Simulation summary

With LDA, we obtain for TaVN₂ (tantalum vanadium nitride) [P4/mmm] (remark: doubtful) a mean Fermi velocity of 4.486 10⁵ m/s.
With PBE, we obtain for B2 CoAl (remark: doubtful) a mean Fermi velocity of 2.923 10⁵ m/s.
Calculations on RuWC₂ (ruthenium tungsten carbide) [P3m1] with PBEsol yield a mean Fermi velocity of 3.003 10⁵ m/s.
With PW91, we obtain for the Au-Sn compound AuSn₃ [I4/mmm] (remark: doubtful) a mean Fermi velocity of 10.24 10⁵ m/s.
With r²SCAN, we obtain for ZrSe [P63/mmc] (remark: doubtful) a mean Fermi velocity of 3.816 10⁵ m/s.
With PBE, we obtain for O3-LiNiO₂ a mean Fermi velocity of 1.558 10⁵ m/s, a spin polarisation near the Fermi level of 99.96 % and a largest spin moment on one atom of 0.767 μB.
Calculations on TaAs (tantalum arsenide) [P6₃/mmc] with r2SCAN+rVV10 (remark: doubtful) yield a mean Fermi velocity of 4.043 10⁵ m/s.
With PBE, we obtain for CsCl-type MgPd [Pm-3m] (remark: doubtful) a mean Fermi velocity of 6.189 10⁵ m/s.
With AM05, we obtain for AgMg [R-3m] (remark: doubtful) a mean Fermi velocity of 11.61 10⁵ m/s.
With PBEsol, we obtain for the Nb-W-Mo compound NbWMo [P3m1] ((0001) in-plane biaxial strain of -3%, no out-of-plane cell relaxation) a mean Fermi velocity of 8.196 10⁵ m/s, an energy relative to the unstrained cell of 59.52 meV/atom and a mean in-plane stress, positive in tension of -20.70 GPa.
Calculations on the Tl-In-Bi compound TlInBi₂ [P4/mmm] with LDA (remark: doubtful) yield a mean Fermi velocity of 6.110 10⁵ m/s.
Calculations on ZrN (zirconium nitride) [P6₃/mmc] ((0001) in-plane biaxial strain of +1.6%, no out-of-plane cell relaxation) with r²SCAN (remark: doubtful) yield a mean Fermi velocity of 4.579 10⁵ m/s.
In the lab, Ni3Fe (Pm-3m) shows an ordered moment of 2.75 μB (for Fe, neutron diffraction). Calculations on Ni3Fe [Fm-3m] with PBE yield a mean Fermi velocity of 2.573 10⁵ m/s and a largest spin moment on one atom of 2.788 μB.
With LAK, we obtain for the Ag-In compound Ag₃In [P-3m1] ((0001) plane strained biaxially by -1.2%) (remark: doubtful) a mean Fermi velocity of 12.23 10⁵ m/s.
Calculations on the Ag-Pd-Al compound Ag₂PdAl [P3m1] (under 2.5 GPa pressure) with BLYP (remark: doubtful) yield a mean Fermi velocity of 7.843 10⁵ m/s.
Calculations on CoNiGeSi [P4mm] with RPBE yield a mean Fermi velocity of 3.411 10⁵ m/s.
With WC, we obtain for AuBiO2 [P4mm] a mean Fermi velocity of 2.345 10⁵ m/s.
With PBEsol, we obtain for the Y-Ga compound YGa₃ [Pm-3m] (remark: doubtful) a mean Fermi velocity of 7.764 10⁵ m/s.
With PBEsol, we obtain for the Co-Ni compound CoNi₂ [Fm-3m] a mean Fermi velocity of 1.446 10⁵ m/s, a spin polarisation near the Fermi level of -77.88 % and a largest spin moment on one atom of 1.805 μB.
With rSCAN, we obtain for AuIn2 [P-3m1] (remark: doubtful) a mean Fermi velocity of 11.31 10⁵ m/s.
Calculations on cubic YSn₃ (uniaxial [111] strain of -1.2%) with LDA yield a mean Fermi velocity of 7.011 10⁵ m/s.
With r2SCAN+rVV10, we obtain for the Fe-Ir compound FeIr₃ [Pm-3m] (remark: not the ground state; doubtful) a mean Fermi velocity of 4.003 10⁵ m/s.
With PBE, we obtain for Eu₂STe [P4/mmm] a mean Fermi velocity of 1.306 10⁵ m/s and a largest spin moment on one atom of 6.809 μB.
With LDA, we obtain for the In-Au compound InAu₃ [Fm-3m] (remark: doubtful) a mean Fermi velocity of 13.41 10⁵ m/s.
With PBEsol, we obtain for the Cu-Al compound CuAl₃ [P4/mmm] (remark: doubtful) a mean Fermi velocity of 11.06 10⁵ m/s.
When CdSe (P63mc) is measured, the shear modulus is 15.3 GPa and the Young's modulus is 50 GPa. Calculations on CdSe (cadmium selenide) [Fm-3m] with PBE+D3 yield a mean Fermi velocity of 4.186 10⁵ m/s, a shear modulus (Hill average) of 33.56 GPa, a Young's modulus (Hill average) of 86.73 GPa, an elastic constant C11 of 125.8 GPa, an elastic constant C12 of 41.42 GPa and an elastic constant C44 of 28.79 GPa.
With PBE, we obtain for the Mg-Pd compound MgPd₃ [Cmmm] (remark: doubtful) a mean Fermi velocity of 3.891 10⁵ m/s.
With r²SCAN, we obtain for hcp Ru [P63/mmc] (remark: doubtful) a mean Fermi velocity of 6.875 10⁵ m/s.
With PBE, we obtain for FeSi [Pm-3m] a mean Fermi velocity of 2.485 10⁵ m/s.
With PBE, we obtain for PbNbCSn [P3m1] (remark: doubtful) a mean Fermi velocity of 4.234 10⁵ m/s.
Calculations on Li2TlAl [Fm-3m] with PBEsol (remark: doubtful) yield a mean Fermi velocity of 12.08 10⁵ m/s.
With PBEsol, we obtain for RuSi₂ (ruthenium silicide) [P6/mmm] (remark: doubtful) a mean Fermi velocity of 5.185 10⁵ m/s.